Simulation summary

crystal & space group & case & method & remark & result & measured \\
\hline
TiS & P63/mmc & (10-10) surface, 8.5 Å film & PBE+rVV10L & - & calculated band gap 0.00 eV & - \\
La₃YAl₄O₁₂ & Im3̄m, #229 & - & MACE-MPA-0+D3(BJ) (machine-learned potential) & doubtful: the cell and its end members may not have kept one structure & energy of mixing from LaAlO3 and YAlO3 in the Pm-3m structure 2.422 meV/atom & - \\
Mg₄Ni₃ & C2/m, #12 & - & DFT (r2SCAN) & - & density of states within about 0.2 eV of the Fermi level 0.601 states/eV per atom & - \\
Ba3Zr2O7 & I4/mmm & neutral Zr vacancy, 24-atom cell, from the pure elements & DFT-PBE & - & defect formation energy 15.61 eV & - \\
PdNiSi₂ & Pmn2₁, #31 & - & RPBE & doubtful: it includes the strain energy of another functional's geometry & energy of formation -0.42 eV/atom & - \\
Ti₃Ta₂Si₃ & Ama2, #40 & Sc substituting for Ta (ScTa) (15-fold site), 12.5% Sc substitution & r2SCAN+SOC & - & density of states within about 0.4 eV of the Fermi level 0.645 states/eV per atom & - \\
Cs2TeI6 & Fm-3m & (111) surface, 20.1 Å film & DFT-PBE & - & surface energy 0.04 J/m2 & - \\
Zr2TaC2N & I4/mmm & - & DFT (r2SCAN) & - & volume 12.1 Å³/atom & - \\
TiSiO4 & Cmmm & - & DFT-PBE & - & energy of formation -2.78 eV/atom & - \\
Ca2PbO4 & Pbam & - & DFT-PBE & - & lattice constant a 5.884 Å; lattice constant b 9.921 Å; lattice constant c 3.419 Å; density 5.846 g/cm³; mean distance to the nearest neighbour 2.248 Å; shortest distance between two atoms 2.159 Å & a = 5.832, b = 9.766, c = 3.375 Å (diffraction, on the paper's own axes) \\
W₄Mo & Fmmm, #69 & - & optB88-vdW & - & density of states within about 0.2 eV of the Fermi level 0.489 states/eV per atom & - \\
ScTlS₂ & P6₃/mmc, #194 & (112̄0) face, 5.7 Å thick film & PET-OMAD-S (machine-learned potential) & - & surface energy 0.68 J/m2 & - \\
zinc blende SiGe & - & (110) face, 9.9 Å thick hydrogen-passivated film & DFT (r2SCAN) & - & electron affinity 3.32 eV & - \\
Ta2WMo2 & Fmmm & (010) surface, 6.8 Å film & DFT-PBE & doubtful: it includes the strain energy of another functional's geometry & surface energy 2.85 J/m2 & - \\
hexagonal TiB₂ & - & (112̄0) face, 9.1 Å thick film & DFT-PBEsol & - & mean distance to the nearest neighbour 1.925 Å; distance between the film's outermost nuclei 7.564 Å; shortest distance between two atoms 1.692 Å & - \\
Al2NP & P3m1 & (11-20) surface, 8.7 Å film & r2SCAN+rVV10 & - & electron affinity 3.73 eV & - \\
Ge₃Si₃N₈ & R3̄m, #166 & C substituting for N (CN) (next to 3 Ge and 1 Si), site fraction 1/16 & DFT-PBE & - & lattice constant a 5.694 Å; lattice constant c 14.09 Å; mean distance from the doped site to its 4 nearest neighbours 1.957 Å; change in volume per atom 1.047 % & - \\
CoNiB₂ & Amm2, #38 & (010) face, 7.2 Å thick film & PET-OMat-S (machine-learned potential) & - & surface energy 2.74 J/m2 & - \\
In₂GaSb₃ & Imm2, #44 & (100) face, 4.5 Å thick film & hybrid DFT (HSE06) & - & electron affinity 3.55 eV & - \\
FeCoNi & I4mm, #107 & (100) face, 3.7 Å thick film & MEAM (force field) & - & surface energy 2.17 J/m2 & - \\
InGa₄AlN₆ & P3, #143 & - & PET-OMAD-S (machine-learned potential) & - & shear modulus (Hill average) 91.34 GPa; Young's modulus (Hill average) 232.9 GPa; highest zone-centre vibration of the computed cell 708.4 cm⁻¹; energy of mixing from Ga5AlN6 and In5AlN6 in the P31m structure 7.055 meV/atom; Poisson's ratio (Hill average) 0.275; Vickers hardness (empirical estimate) 13.79 GPa & - \\
VMoCo₂Si₂ & P4̄m2, #115 & neutral antisite Co on the vanadium sublattice (Co(V)), 24 atoms per supercell & WC & doubtful & density of states within about 0.4 eV of the Fermi level 0.491 states/eV per atom; spin polarisation near the Fermi level -32.64 % & - \\
CdMgZn2O4 & Amm2 & - & DFT-PBEsol & - & energy of formation -1.63 eV/atom & - \\
WMoSe₄ & Pmma, #51 & ultrathin sheet, 1 ML & HSEsol & doubtful: the step to a band edge, which was taken from another method's bands, may not hold here & calculated smallest direct gap 2.099 eV & bulk WMoSe4 (alloy, P63/mmc): smallest direct gap = 1.56 eV (optical absorption at room temperature) \\
NaLiTaNbO₆ & R3, #146 & - & MS2 & - & mean electron mass 1.27 m_e & - \\
Cu3Au-type HfIr₃ & - & (111) face, 4.5 Å thick film & DFT-PBEsol & - & mean distance to the nearest neighbour 2.659 Å; distance between the film's outermost nuclei 2.334 Å; shortest distance between two atoms 2.653 Å & - \\
KAuO₂ & P2₁/c, #14 & - & DFT-PBEsol & - & mean electron mass 0.81 m_e & - \\
Hf₃ZrO₈ & Amm2, #38 & Ta substituting for Hf (TaHf) (site 1 of 2), site fraction 1/6 & DFT-PBEsol & doubtful: two programs disagree under PBEsol & largest spin moment on one atom 0.607 μB & - \\
SiO₂ & - & slab cut parallel to the (001) plane, approximately 8 Å thick, with Ge on the outermost Si sites & hybrid DFT (HSE06) & - & calculated smallest direct gap 2.863 eV & - \\
Ge2PBr & - & sheet & DFT (LDA) & - & ionization energy 5.77 eV & - \\
TiPtSiGe & Pmn2₁, #31 & (100) face, 3.6 Å thick film & DFT-PBE & - & electron affinity 4.04 eV & - \\
LiTaO₃ & C2/m, #12 & - & DFT (r2SCAN) & doubtful & hole mass (harmonic mean over directions) 1.461 m_e & - \\